At the HSE06 hybrid DFT level, ZnWO4 (space group C2/c) shows a theoretical direct band gap of 4.885 eV.

At the r2SCAN0 level, GaAlNa2SSe3 (space group P1) (in the Cu2AlGaSSe3 lattice) shows a theoretical direct band gap of 4.556 eV.

According to HSE06 hybrid DFT, Ge2S3 (space group Pnma) has a theoretical direct band gap of 1.105 eV.

At the MGGAC level, C4H5NO4S (space group P-1) shows a theoretical direct band gap of 4.230 eV.

According to HSEsol, ZrSn2Se6 (space group P-31c) has a theoretical direct band gap of 0.991 eV.

At the r2SCAN meta-GGA level, Cd5OTe4 (space group I-4m2) shows a theoretical direct band gap of 0.863 eV.

At the evGW0@PBEsol level, Sc5GaN6 (space group C2/m) (+3% biaxial strain in the (001) plane, other dimensions held) shows a theoretical direct band gap of 2.602 eV.

When SiP (Cmc21) is measured, the band gap is 1.71 eV. According to HSE06+D3(BJ), orthorhombic SiP (space group Cmc21) has a theoretical direct band gap of 2.010 eV.

At the DD-PBE0 level, ZrTlAg3S4 (space group P-43m) ((001) biaxial strain, ε = -1%) shows a theoretical direct band gap of 3.631 eV.

According to LDA (VWN), BiAsTe3 (space group R3m) has a theoretical direct band gap of 0.296 eV.

According to HSE06 hybrid DFT, Sn2Al2AgLiSe8 (space group Imm2) has a theoretical direct band gap of 0.953 eV.

According to HSE06 hybrid DFT, HgCaPH (space group R-3m) has a theoretical direct band gap of 1.447 eV and a directional harmonic mean hole mass ⟨1/mh*⟩⁻¹ of 0.191 mₑ.

According to vdW-DF2, Ca3GeO5 (space group P-43m) ((001) biaxial strain, ε = -1.5%) has a theoretical direct band gap of 2.375 eV.

According to HSE06+D3(BJ), SnInTe (space group R-3m) has a theoretical direct band gap of 0.301 eV.

According to DFT-LDA, LiTiPtGa (space group F-43m) (on the lattice of LiZrPtGa) has a theoretical direct band gap of 1.407 eV.

At the DFT (PBEsol) level, AuAgCs8Br6 (space group Immm) shows a theoretical direct band gap of 2.321 eV.